{"formula": "Rb2Zn2OSe2", "sg": "No. 12", "case": "[100] axis strained by +2%, remaining dimensions unchanged", "xc": "r²SCAN", "remark": "without LO-TO splitting", "highest-frequency Γ mode without LO–TO splitting [cm⁻¹]": 624}
{"formula": "α-Ti", "sg": "P63/mmc", "case": "-1% uniaxial strain along [0001]", "xc": "MS-PBEl", "cell volume per atom [Å3/atom]": 17.3, "measured": "unstrained Ti (P63/mmc): volume = 17.64 Å³/atom (diffraction)"}
{"formula": "V3In", "sg": "No. 223", "xc": "HSE06", "lowest q = 0 optical phonon frequency ν_opt (minus sign if imaginary) [cm⁻¹]": 61.48}
{"formula": "CaPbSeO6", "sg": "No. 149", "xc": "GGA-PBEsol", "G_VRH [GPa]": 44.06, "E_VRH [GPa]": 114.8, "elastic tensor component C11 [GPa]": 214.1, "elastic tensor component C12 [GPa]": 116.4, "elastic tensor component C13 [GPa]": 48.47}
{"formula": "ordered AlP0.5As0.5", "sg": "No. 156", "case": "+3% [0001] uniaxial strain", "xc": "GFN1-xTB (tight binding)", "cell volume per atom [Å3/atom]": 21.8}
{"formula": "NaLi2AcP2", "sg": "P-3m1", "case": "-4.5% biaxial strain in the (0001) plane, other dimensions held", "xc": "HISS+SOC", "calculated direct band gap [eV]": 1.799}
{"formula": "InAsO4", "sg": "Cmcm", "xc": "GGA-PBEsol", "static dielectric constant κ": 10.5}
{"formula": "Zr4Mo", "sg": "I4/m", "xc": "PET-OMAD-S (machine-learned potential)", "remark": "without LO-TO splitting", "highest-frequency Γ mode without LO–TO splitting [cm⁻¹]": 188}
{"formula": "ordered InBr0.6I0.4", "sg": "No. 12", "xc": "PET-OMAD-S (machine-learned potential)", "G_VRH [GPa]": 4.52, "E_VRH [GPa]": 12.38, "frequency of the highest optical mode at Γ in the computed cell [cm⁻¹]": 93.19, "polycrystalline Poisson's ratio ν (Hill average)": 0.370, "isotropic aggregate VP [km/s]": 2.109, "polycrystalline transverse sound velocity [km/s]": 0.958}
{"formula": "NiCuTe", "sg": "No. 216", "case": "ε_biax = -1% in the (001) plane", "xc": "PET-OMat-S (machine-learned potential)", "E_strained − E_unstrained [meV atom⁻¹]": 0.700, "mean biaxial stress (tension positive) [GPa]": -0.630}
{"formula": "Ca4Ag", "sg": "No. 87", "xc": "PET-OMAD-S (machine-learned potential)", "cell volume per atom [Å3/atom]": 33.9}
{"formula": "WVTe4", "sg": "No. 160", "xc": "r²SCAN", "remark": "doubtful: it includes the strain energy of another functional's geometry", "formation energy per atom [eV atom⁻¹]": -0.24}
{"formula": "Ti2FeIr2PdAl2", "sg": "P-4m2", "case": "+2% biaxial strain in the (001) plane", "xc": "r²SCAN", "lowest q = 0 optical phonon frequency ν_opt (minus sign if imaginary) [cm⁻¹]": 111.9}
{"formula": "Ba2BiNbO6", "sg": "No. 12", "xc": "r²SCAN", "cell volume per atom [Å3/atom]": 15.8}
{"formula": "monoclinic Cu2SiS3", "case": "ε_biax = +3% in the (001) plane", "xc": "r²SCAN", "E_strained − E_unstrained [meV atom⁻¹]": 16.50, "mean biaxial stress (tension positive) [GPa]": 4.831}
{"formula": "Cu2ZnPbSe4", "sg": "No. 82", "case": "external pressure of 6 GPa", "xc": "HSE06", "remark": "doubtful", "calculated direct band gap [eV]": 0.201}